Computed values

compound & space group & case & experiment & theory & remark & result \\
\hline
(010) SnSiO₄ surface & Cmmm & film thickness 6.4 Å & - & PBE0@PBE & - & ionization potential 9.24 eV \\
(110) zinc-blende InN surface & - & film thickness 3.5 Å & bulk InN (zincblende, F-43m): band gap = 0.61 eV (direct) & PBEsol & - & theoretical minimum direct energy gap 1.168 eV \\
(100) PdNiGeSi surface & Pmn2₁ & film thickness 10.0 Å & - & r2SCAN & - & workfunction 4.68 eV \\
thallium arsenide TlAs & F4̄3m & (110) surface plane, film thickness 9.0 Å & - & r2SCAN & - & theoretical minimum direct energy gap 0.394 eV \\
Zn₂PI & R3m & Si at the P position (Si_P), 1/7 substitution & - & PBEsol & doubtful: the moment doesn't fit the electron count, so bands are partly filled on this k-mesh & total magnetization of the cell 0.543 Bohr magnetons; maximum local spin moment 0.053 Bohr magnetons \\
Ta₆CN₂ & P312 & neutral missing N atom (v_N) (site 1 of 2), vs. pure elements, 27 atoms/cell & - & PBEsol & - & energy of formation 4.06 eV \\
LaBiO2I2 & P4mm & sheet, 3 layers & - & PBE+D3(BJ) & doubtful & ionization potential 6.40 eV \\
Ga2AlAsSb2 & Imm2 & - & - & PET-MAD-S 1.6 (machine-learned potential) & - & formation energy -0.31 eV/atom \\
scandium cobalt carbide Sc₃CoC₄ & Immm & (100) surface plane, film thickness 5.1 Å & - & PW91 & - & DOS within ~0.2 eV of E_F 0.878 states/eV per atom \\
rutile MgF₂ & P4₂/mnm & S at the F position (S_F), 1/16 substitution & - & PBE0@PBE & - & theoretical occupied-unoccupied gap 3.315 eV; total magnetization of the cell 1 Bohr magnetons; maximum local spin moment 0.463 Bohr magnetons \\
(112̄0) alpha-LiGaO₂ surface & - & film thickness 8.7 Å & bulk LiGaO2 (Pna21): band gap = 5.6 eV (powder, optical band gap) & HSE06@PBE & - & theoretical minimum direct energy gap 4.290 eV \\
yttrium tantalum silicide YTaSi₂ & Pmc2₁ & - & - & PBEsol & - & length of lattice vector a 3.784 angstrom; unit-cell parameter b 5.300 angstrom; unit-cell edge length c 6.947 angstrom; density ρ 7.770 g/cm^3; mean nearest-neighbor separation 2.571 angstrom; shortest interatomic distance 2.428 angstrom \\
Al2GeSiO7 & Cm & (010) surface, 7.8 Å film & - & PBE0@PBE & - & theoretical minimum direct energy gap 5.627 eV \\
Ti2Ni2GeSi & Pmn21 & - & - & PBEsol & - & average volume per atom 13.2 A^3/atom \\
CSi7 & R3 & Sb substituting for Si (site 2 of 3), 1 in 28 & - & PBEsol & - & length of lattice vector a 8.823 angstrom; unit-cell edge length c 5.654 angstrom; average distance from the dopant site to its nearest neighbor 2.193 angstrom; change in average atomic volume 2.089 % \\
hafnium titanium silicide HfTiSi₄ & Amm2 & neutral missing Si atom (v_Si) (site 2 of 4), vs. pure elements, 30 atoms/cell & - & MACE-MPA-0 (machine-learned potential) & - & energy of formation 0.97 eV \\